| Compound | Symmetry | observed | Method | Volume [Å³/atom] |
|---|---|---|---|---|
| KPd2 | Fd-3m | - | DFT (r2SCAN) | 20 |
| BaSrSF2 | P3m1 | - | DFT (r2SCAN) | 23 |
| NaNb<sub>4</sub>In | P4/nmm | - | r²SCAN+rVV10 | 21 |
| Hf<sub>4</sub>Ag<sub>2</sub>AlN<sub>2</sub> | P6<sub>3</sub>/mmc | - | DFT (r2SCAN) | 16 |
| CoV<sub>3</sub>N<sub>4</sub> | P6<sub>3</sub>/mmc | - | DFT (r2SCAN) | 8 |
| CsAgZrS<sub>3</sub> | P2<sub>1</sub>/m | - | DFT (r2SCAN) | 26 |
| ScTe<sub>2</sub> | P-3m1 | - | r²SCAN+rVV10 | 30 |
| HgIn<sub>15</sub>O<sub>24</sub> | P1 | - | DFT (r2SCAN) | 13 |
| GaAsSe | R-3m | - | DFT (r2SCAN) | 26 |
| Cu15AuB16S32 | P-4 | - | r²SCANh | 14 |
| CaGd<sub>3</sub>N<sub>4</sub> | Pm-3m | - | DFT (r2SCAN) | 15 |
| RbPd<sub>2</sub>Sb<sub>2</sub> | C2/m | - | r²SCAN+rVV10 | 28 |
| LaYO<sub>2</sub>(O<sub>2</sub>) | Cm | - | DFT (r2SCAN) | 14 |
| Li<sub>2</sub>ZnGaAlS<sub>5</sub> | C2 | - | r²SCAN+rVV10 | 20 |
| orthorhombic perovskite ScVO<sub>3</sub> | - | - | DFT (r2SCAN) | 10 |
| GeMoO<sub>4</sub> | P2<sub>1</sub>/c | - | r²SCAN+U | 10 |
| MgCuAs | F-43m | MgCuAs (P4/nmm): volume = 16.31 Å³/atom (diffraction) | DFT (r2SCAN) | 17 |
| Zn5I2O12 | P312 | - | DFT (r2SCAN) | 11 |
| Ba<sub>2</sub>CoSbO<sub>6</sub> | P-6m2 | - | r²SCAN+U | 14 |
| SnSi<sub>2</sub>O<sub>5</sub> | P2<sub>1</sub>/c | - | hybrid DFT (HSE06) | 20 |
| Ag<sub>15</sub>Co<sub>15</sub>Pt<sub>2</sub>InSbO<sub>38</sub> | P3 | - | r²SCAN+U+rVV10 | 11 |
| Li4CaAl2 | I4/mmm | - | DFT (r2SCAN) | 19 |
| Hf<sub>15</sub>NbGe<sub>16</sub> | Cm | - | DFT (r2SCAN) | 18 |
| CsIrTe<sub>2</sub> | R-3m | - | r²SCAN+rVV10 | 30 |